According to MACE-MPA-0 (machine-learned potential), ZnCdMg2O4 (Pm) has a volume per atom of 13 Å^3/atom.
At the PET-MAD-S 1.6 (machine-learned potential) level, pyrochlore Zr2La2O7 (uniaxial [001] strain of +4.5%) shows a volume per atom of 15 Å^3/atom. When unstrained Zr2La2O7 (Fd-3m) is measured, the volume is 14.26 Å³/atom (diffraction).
According to DFT (PBE), WS2 (Fd-3m) has a volume per atom of 18 Å^3/atom. Experimentally, WS2 (R3m) has a volume of 17.74 Å³/atom (diffraction).
According to r2SCAN meta-GGA, rutile GeO2 has a lowest zone-centre optic mode frequency (negative when imaginary) of 165.9 cm^-1, a one-third of the trace of the high-frequency dielectric tensor of 4.019 and a long-wavelength refractive index n∞ averaged over polarisation directions of 2.005. In the lab, it shows an electronic permittivity of 4.1 (in the basal plane) and a refractive index of 2.016 (crystalline, 6-coordinated Ge, at 589 nm, mean over crystal directions if anisotropic).
At the DFT (PBE) level, Hf2IrAgSn2 (R3m) (+0.8% uniaxial strain along [1-100]) shows a reciprocal of the direction-averaged inverse hole effective mass of 0.407 m₀.
According to SevenNet-l3i5 (machine-learned potential), MoTi (Cmmm) (uniaxial [010] strain of -2.4%) has a lowest zone-centre optic mode frequency (negative when imaginary) of 112.2 cm^-1.
At the PET-OMat-S (machine-learned potential) level, CoCu (Cmme) shows a lowest zone-centre optic mode frequency (negative when imaginary) of -96.52 cm^-1.
At the PBE+D4 level, rock-salt RbF (under biaxial strain of -1% in the (110) plane) shows an effective mass of electrons of 0.47 m₀.
According to DFT (PBE), InLaLi2 (Fm-3m) (lattice fixed to that of Li2LuIn) (remark: doubtful) has a density of states within about 0.2 eV of the Fermi energy of 0.244 states/eV per atom and an avg. Fermi velocity vF of 3.826 10⁵ m/s.
According to vdW-DF-C09, ReMo2TiS8 (Imm2) (uniaxial [100] strain of +0.5%) has a density of states within about 0.4 eV of the Fermi energy of 0.187 states/eV per atom, a total energy per atom referenced to zero strain of 0.264 meV/atom and a σ_uniaxial (tensile > 0) of 1.006 GPa.
At the DFT (PBEsol) level, Lu4Ti3O12 (R-3) (-3% biaxial strain in the (0001) plane, other dimensions held) (remark: doubtful) shows a reciprocal of the direction-averaged inverse hole effective mass of 1.655 m₀.
At the r2SCAN meta-GGA level, SnSiGe2O8 (P-1) (under biaxial strain of -0.5% in the (001) plane) shows a volume per atom of 10 Å^3/atom.